Within PBEsol, willemite-II silicon nitride (at 8 GPa) (remark: without LO-TO splitting) is found to have a highest phonon wavenumber at q = 0 (without LO–TO splitting) of 956 1/cm. As measured, Si3N4 (P63/m) at ambient pressure has a highest zone-centre phonon of 1047 cm⁻¹ (Raman).
Within PBE+D3(BJ), monoclinic W2Mo2S7Se [Pm] is found to have a V/N of 17.7 Å³ per atom.